Calculated properties

GGA-PBEsol run on hafnium tantalum nitride (Hf3TaN4) [Pmm2, No. 25], +0.75% uniaxial deformation along [100] finished: resistivity at 300 K = 18 μΩ cm
BEEF-vdW run on cesium aluminum selenide (CsAlSe3) [Cc, No. 9], +0.8% isotropic strain within the (001) plane finished: volume = 37 Å³ per atom
LC-ωPBE run on monoclinic MoZnO4, -1.5% uniaxial deformation along [001] (remark: without LO-TO splitting) finished: highest zone-center phonon frequency = 967 cm⁻¹ [experimental value: unstrained MoZnO4 (P2/c): highest zone-centre phonon = 878 cm⁻¹ (powder, FT-Raman)]
r2SCAN meta-GGA run on Li3PTe4 [I-43m, No. 217] finished: volume = 27 Å³ per atom
r2SCAN+rVV10+SOC run on La4NiPt3Si4 [C2], at 1 GPa finished: density of states within about 0.4 eV of the Fermi level = 0.637 states/eV per atom
HSE06+D3(BJ) run on Mo3S2Se3Te [Cm, No. 8] finished: computed smallest direct gap = 1.745 eV
r2SCAN meta-GGA run on hafnium gallium carbide (Hf2GaC) [R-3m, No. 166], -1.5% uniaxial deformation along [11-20] finished: volume = 16 Å³ per atom
HSE06 hybrid DFT run on wurtzite ZnTe [P63mc, No. 186], +1.5% (10-10) biaxial strain, out-of-plane dimension fixed finished: computed smallest direct gap = 2.049 eV [experimental value: ZnTe (P63mc): band gap = 2.3 eV (nanostructure, micro-photoluminescence of single nanowires at room temperature)]
GGA-PBEsol run on CdZn4O5 [R3m] finished: lowest optical phonon at the zone centre (negative if imaginary) = 36.93 cm⁻¹
r2SCAN meta-GGA run on Fe-Pd-Cu compound FePdCu2 [P4mm, No. 99], uniaxial ε_[100] = +2%, ε⊥ = 0 finished: net magnetic moment = 0.8 μB per atom
r2SCAN+D3(BJ)-ATM run on hexagonal TiZnO3, +2.25% uniaxial deformation along [0001] finished: volume = 10 Å³ per atom
r2SCAN meta-GGA run on MoV2 [I41/amd] finished: volume = 14 Å³ per atom
DFT-LDA run on Cu-Al compound Cu2Al3 [P-3m1, No. 164] finished: lowest optical phonon at the zone centre (negative if imaginary) = 134.8 cm⁻¹
MACE-MPA-0 (machine-learned potential) run on calcium scandium oxide (Ca2Sc2O5) [C2/m, No. 12] finished: bulk modulus = 129 GPa
r2SCAN meta-GGA run on Li2SiSe3 [Imm2, No. 44] finished: lowest optical phonon at the zone centre (negative if imaginary) = 56.36 cm⁻¹
r2SCAN0 run on Hf2ZrS6 [Cm], +1% uniaxial strain along [100] finished: computed smallest direct gap = 2.847 eV, energy relative to the unstrained cell = 0.686 meV/atom, uniaxial stress, positive in tension = 0.972 GPa